Within vdW-DF-cx, RbSn2Br5 (I4/mcm) is found to have a volume of 31.2 Å^3/atom. In experiments on Li (Im-3m), the volume is 21.63 Å³/atom (293 K, diffraction). cubic Li (Im-3m, No. 229) was studied in vdW-DF3-opt2, where its volume equals 19.9 Å^3/atom. Experimentally, KCoF3 (Pm-3m) has a volume of 13.49 Å³/atom (diffraction). Within rVV10, perovskite KCoF3 (Pm-3m) is found to have a volume of 13.7 Å^3/atom. Within OFR2, Ta2AlC MAX phase (P63/mmc) is found to have a volume of 14.2 Å^3/atom. As measured, K2AgVS4 (Fddd) has a volume of 26.18 Å³/atom (diffraction). K2AgVS4 (Fddd) was studied in vdW-DF3-opt2, where its volume equals 25.0 Å^3/atom. In experiments on K2CuGa3Se6 (C2/c), the volume is 26.18 Å³/atom (293 K, diffraction). Within PBEsol, K2CuGa3Se6 (C2/c) is found to have a volume of 25.9 Å^3/atom. D019 YAl3 (P63/mmc) was studied in PBE+D3, where its volume equals 18.9 Å^3/atom. ErSi2 (P6/mmm) was studied in RPBE, where its volume equals 19.2 Å^3/atom. Experiment gives Bi2 Mn1 Te4 (R-3m) a volume of 31.69 Å³/atom (diffraction). rhombohedral Bi2 Mn1 Te4 (R-3m, No. 166) was studied in LDA, where its volume equals 29.4 Å^3/atom. Measurements on Hf (P63/mmc) find a volume of 22.35 Å³/atom (diffraction). Within vdW-DF3-opt2, hcp Hf (P63/mmc) is found to have a volume of 21.8 Å^3/atom. When N2 O6 Sr1 (Pa-3) is measured, the volume is 13.29 Å³/atom (173 K, diffraction). cubic N2 O6 Sr1 (Pa-3, No. 205) was studied in rev-vdW-DF2, where its volume equals 13.0 Å^3/atom. In experiments on BaSe (Fm-3m), the volume is 35.94 Å³/atom (diffraction). rock-salt BaSe was studied in SCAN, where its volume equals 36.5 Å^3/atom. Measurements on Y2C (R-3m) find a volume of 22.71 Å³/atom (diffraction). Within PBE+D3, Y2C electride (R-3m, No. 166) is found to have a volume of 22.3 Å^3/atom. In the lab, Ba3 Cl1 In1 S4 (I4/mcm) shows a volume of 27.93 Å³/atom (296 K, diffraction). tetragonal Ba3 Cl1 In1 S4 (I4/mcm, No. 140) was studied in optB88-vdW, where its volume equals 28.1 Å^3/atom. In experiments on ZnCr2S4 (Fd-3m), the volume is 17.78 Å³/atom (diffraction). spinel ZnCr2S4 was studied in r²SCAN, where its volume equals 17.9 Å^3/atom. Experimentally, Ce1 K2 O8 P2 (I41/amd) has a volume of 15.86 Å³/atom (diffraction). Within vdW-DF2, tetragonal Ce1 K2 O8 P2 (I41/amd, No. 141) is found to have a volume of 17.0 Å^3/atom.